Simulation summary

The (101) surface of θ-Al2Cu (I4/mcm) (5.6 Å film) was studied in WC, where its electronic density of states near the Fermi level (within about 0.2 eV) equals 0.318 states/eV per atom.
Within PBE, the (0001) surface of covellite CuS (P63/mmc) (13.7 Å film) is found to have an electronic density of states near the Fermi level (within about 0.2 eV) of 0.240 states/eV per atom.
AgCu2Sn (P-6m2) was studied in r²SCAN+D3(BJ), where its electronic density of states near the Fermi level (within about 0.2 eV) equals 0.396 states/eV per atom and its avg. Fermi velocity v_F equals 9.891 10⁵ m/s.
Within PBEsol, the (100) surface of VMnSi4 (C2/m) (11.3 Å film) (remark: doubtful) is found to have an electronic density of states near the Fermi level (within about 0.2 eV) of 0.755 states/eV per atom.
Within PW91, a film, in (111) orientation, of Cu (t ≈ 10 Å, outermost Cu atoms replaced with Au) is found to have an electronic density of states near the Fermi level (within about 0.2 eV) of 0.288 states/eV per atom.
The (101̄0) surface plane of ordered W₀.₅Mo₀.₅C (P3̄m1) (t_film = 5.1 Å) was studied in PBE, where its electronic density of states near the Fermi level (within about 0.2 eV) equals 0.721 states/eV per atom.
The (0 1 0) surface plane of Ir₃Rh (C2/m) (t_film = 8.1 Å) was studied in LDA, where its electronic density of states near the Fermi level (within about 0.2 eV) equals 1.299 states/eV per atom.
The (112̄0) surface plane of Cr₃Te₂Se (P6̄m2) (t_film = 3.8 Å) was studied in PBE, where its electronic density of states near the Fermi level (within about 0.2 eV) equals 0.315 states/eV per atom, its spin polarisation in the vicinity of the Fermi level equals 86.39 % and its maximum atom-resolved spin moment equals 4.296 μB.
The (1 0 0) surface plane of ordered Ta₀.₅Nb₀.₅As₀.₅P₀.₅ (Imm2) (t_film = 5.0 Å) was studied in revPBE, where its electronic density of states near the Fermi level (within about 0.2 eV) equals 0.688 states/eV per atom.
The (101̄0) surface plane of ordered Sn₀.₅Ge₀.₅ (P3̄m1) (7.4 Å slab, dangling bonds saturated with H) was studied in rev-vdW-DF2, where its electronic density of states near the Fermi level (within about 0.2 eV) equals 0.057 states/eV per atom.
Within rev-vdW-DF2, the (0001) surface plane of Ag (R3̄m) (t_film = 4.9 Å) (remark: doubtful) is found to have an electronic density of states near the Fermi level (within about 0.2 eV) of 0.299 states/eV per atom.
Within PBEsol, the (010) surface of LuYNi2In (Amm2) (7.7 Å film) is found to have an electronic density of states near the Fermi level (within about 0.2 eV) of 0.784 states/eV per atom.
B2 CoFe (Pm3̄m) was studied in PBEsol (remark: doubtful), where its electronic density of states near the Fermi level (within about 0.2 eV) equals 0.762 states/eV per atom.
Within LDA, Mn₂AlAs (P2₁) is found to have an electronic density of states near the Fermi level (within about 0.2 eV) of 0.759 states/eV per atom, a spin polarisation in the vicinity of the Fermi level of -3.46 % and a maximum atom-resolved spin moment of 2.007 μB.
Within r²SCAN, the (101̄0) surface plane of delta′-NbN (t_film = 7.7 Å) is found to have an electronic density of states near the Fermi level (within about 0.2 eV) of 0.399 states/eV per atom.
The (0 1 0) surface plane of ZrPtSi₂ (Pmc2₁) (t_film = 13.8 Å) was studied in r²SCAN, where its electronic density of states near the Fermi level (within about 0.2 eV) equals 0.609 states/eV per atom.
The (1 0 0) surface plane of marcasite-type CuSe₂ (t_film = 12.4 Å) was studied in PBEsol, where its electronic density of states near the Fermi level (within about 0.2 eV) equals 0.480 states/eV per atom.
tetrataenite (NiFe) was studied in r²SCAN+rVV10, where its electronic density of states near the Fermi level (within about 0.2 eV) equals 0.595 states/eV per atom, its avg. Fermi velocity v_F equals 5.347 10⁵ m/s, its spin polarisation in the vicinity of the Fermi level equals -56.20 % and its maximum atom-resolved spin moment equals 2.963 μB. As measured, NiFe (alloy, Fm-3m) has an ordered moment of 2.6 μB (for Fe, neutron diffuse scattering).
The (0 0 1) surface plane of CrB-type NbB (t_film = 7.9 Å) was studied in PBEsol (remark: doubtful), where its electronic density of states near the Fermi level (within about 0.2 eV) equals 0.289 states/eV per atom.
Within PBEsol, the (0 1 0) surface plane of ordered Al₀.₅In₀.₂₅Ga₀.₂₅Te₀.₇₅Se₀.₂₅ (Immm) (t_film = 5.8 Å) is found to have an electronic density of states near the Fermi level (within about 0.2 eV) of 0.391 states/eV per atom.
Within r²SCAN, the (1 1 0) surface plane of α-Fe (t_film = 9.8 Å) is found to have an electronic density of states near the Fermi level (within about 0.2 eV) of 0.819 states/eV per atom, a spin polarisation in the vicinity of the Fermi level of -66.68 % and a maximum atom-resolved spin moment of 2.816 μB.
The (1 0 0) surface plane of HfIrSi₂ (Pmn2₁) (t_film = 8.1 Å) was studied in PBEsol, where its electronic density of states near the Fermi level (within about 0.2 eV) equals 0.438 states/eV per atom.
Within RPBE, NbMo2 (Fmmm) is found to have an electronic density of states near the Fermi level (within about 0.2 eV) of 0.524 states/eV per atom and an avg. Fermi velocity v_F of 8.081 10⁵ m/s.
Within rev-vdW-DF2, a two-dimensional crystal of PtTe (R3̄m) (2-layer) is found to have an electronic density of states near the Fermi level (within about 0.2 eV) of 0.470 states/eV per atom.